monoclinic PdTe2Se2 [#12] by r2SCAN+rVV10 -> colour CIELAB (L*) 77, colour CIELAB (a*) 3, colour CIELAB (b*) 6, colour CIELAB (C*) 7
C14 Fe2Ta by r2SCAN meta-GGA -> absorption of a small sphere in water (400 to 700 nm) 11 μm²/μm³, absorption of a small sphere in water (700 to 1350 nm) 3.9 μm²/μm³
Mg6CdIn [P-6m2] by r2SCAN meta-GGA -> states at the Fermi level 0.34 per eV per atom
trigonal Sn2PtPd3Gd2 [#156] by r2SCAN meta-GGA -> electrons per atom (filled shells, Pt 5d) 9.0, band centre from the Fermi level (filled shells, Pt 5d) -3.44 eV, electrons per atom (filled shells, Sn 5s) 1.4, band centre from the Fermi level (filled shells, Sn 5s) -7.94 eV, electrons per atom (filled shells, Sn 5p) 2.8, band centre from the Fermi level (filled shells, Sn 5p) -3.10 eV
tetragonal Ga2MgTe4 [#82] by r2SCAN + spin-orbit coupling -> valence split off energy 0.83 eV, valence spin splitting 0.00 meV, valence spin splitting coefficient α 0.12 eV Å, conduction spin splitting 0.00 meV, conduction spin splitting coefficient α 0.08 eV Å
monoclinic PdKP [#14] by HSE06 hybrid DFT -> calculated band gap 0.0 eV
orthorhombic In2Se3 [#44] by r2SCAN+rVV10 -> gap slope with pressure 8.4 meV/GPa, calculated gap slope with log volume -0.24 eV, calculated least direct gap slope with log volume 0.00 eV, hydrostatic bulk modulus 28.8 GPa; vs observed: In2Se3 (beta' (monoclinic, layered), C2/m): bulk modulus 41.7 GPa (powder, synchrotron XRD in diamond anvil cell)
trigonal Cr3SBr7 [#156] by r2SCAN+U+rVV10 -> Curie temperature 70 K, mean field temperature 223 K, Curie Weiss temperature 223 K, magnon bandwidth 62 meV, spin wave stiffness 36 meV Å², exchange stiffness 0.47 pJ/m
Na4U3S8 [R-3m] by r2SCAN+rVV10 -> nearest neighbours (Na–S) 2.65 Å, nearest neighbours (U–S) 2.70 Å
Ca2AuZn3 [Fmmm] by r2SCAN meta-GGA -> width of hyperbolic range 0.00 eV, mean interband ε2 from 800 to 2500 nm 23
orthorhombic SnK4Se4 [#62] by r2SCAN+rVV10 -> band centre from the valence band top (filled shells, Se 4p) -1.05 eV
monoclinic CrBiO4 [#13] by HSE06 hybrid DFT -> calculated least direct gap 1.45 eV
monoclinic Ca2B6O11 [#14] by r2SCAN meta-GGA -> electrons per atom (filled shells, B 2p) 1.1, band centre from the valence band top (filled shells, B 2p) -5.57 eV, electrons per atom (filled shells, O 2p) 5.0, band centre from the valence band top (filled shells, O 2p) -3.31 eV
monoclinic Na2O2·8H2O [#15] by r2SCAN+rVV10 -> electron mass (at 19° from c) 2.2 m_e, electron mass (across that direction) 0.59 m_e
NbBeBi [Cmcm] by r2SCAN+rVV10 -> electrons outside the atoms per formula unit 0.72
monoclinic Zr2Hf3ScN6 [#12] by r2SCAN meta-GGA -> volume 12 Å³/atom
orthorhombic Zr2ZnLaN4 [#63] by r2SCAN meta-GGA -> mean Bader charge (La) 1.85 e, mean Bader charge (Zn) 0.93 e, mean Bader charge (Zr) 2.16 e, mean Bader charge (N) -1.78 e
tetragonal VNb2Ta [#123] by r2SCAN meta-GGA -> net magnetic moment 0.0 μB/atom
orthorhombic ZrY2S5 [#62] by r2SCAN shifted to the HSE06 gap -> refractive index at long wavelengths 2.79, electronic permittivity 7.81, refractive index at 589 nm 3.04, birefringence at long wavelengths 0.066, birefringence at 589 nm 0.096, onset of direct absorption at 1 per μm 2.54 eV
tetragonal SnRhCrO6 [#102] by r2SCAN+U -> states at the Fermi level 0.056 per eV per atom
orthorhombic SnCo2La2 [#65] by r2SCAN meta-GGA -> field gradient Vzz (La) -7.90 ×10²¹ V/m², field gradient's asymmetry (La) 0.20, quadrupole coupling size (La) 39.3 MHz, highest NQR line (La) 8.39 MHz, field gradient Vzz (Co) -3.41 ×10²¹ V/m², field gradient's asymmetry (Co) 0.17
trigonal Pt2MgSc2Y [#164] by r2SCAN meta-GGA -> states at the Fermi level per eV per atom of its element (Y 4d) 1.00, states at the Fermi level per eV per atom of its element (Sc 3d) 0.73, states at the Fermi level per eV per atom of its element (Pt 5d) 0.13
tetragonal Pd9Hf2Sc [#123] by r2SCAN meta-GGA -> resistivity times mean free path along worst axis 34.8 ×10⁻¹⁶ Ω m²
tetragonal Rh2HoSi2 [#139] by r2SCAN meta-GGA (remark: 4f levels left out) -> calculated band gap 0.0 eV
trigonal PtCs2TeO6 [#164] by r2SCAN shifted to the HSE06 gap -> refractive index at 589 nm (across c) 1.80, refractive index at 589 nm (along c) 2.12
triclinic C11H10O2 [#2] by r2SCAN+rVV10 -> electron density of states mass 11 m_e, effective density of conduction states at 300 K 8.6e+20 per cm³, distance to the next conduction band 0.00 eV, hole mass 2.9 m_e, hole density of states mass 3.9 m_e, effective density of valence states at 300 K 1.9e+20 per cm³
tetragonal Pt4ScSr2Ge3 [#115] by r2SCAN meta-GGA -> states at the Fermi level per eV per atom of its element (Sr 4d) 0.34, states at the Fermi level per eV per atom of its element (Sc 3d) 0.54, states at the Fermi level per eV per atom of its element (Pt 5d) 0.28, states at the Fermi level per eV per atom of its element (Ge 4s) 0.038, states at the Fermi level per eV per atom of its element (Ge 4p) 0.41
monoclinic InMnAgTe3 [#8] by r2SCAN+rVV10 -> formation energy -0.4 eV/atom
tetragonal ZnPdTi [#129] by r2SCAN meta-GGA -> volume 15 Å³/atom
tetragonal Ni2EuB2C [#139] by r2SCAN meta-GGA -> net magnetic moment 0.0 μB/atom
tetragonal CaSrF4 [#141] by r2SCAN meta-GGA -> distance to the next valence band 0.00 eV
rhombohedral KZnB3H12 [#146] by r2SCAN meta-GGA -> hole mass (in the ab plane) 2.0 m_e, hole mass (along c) 5.8 m_e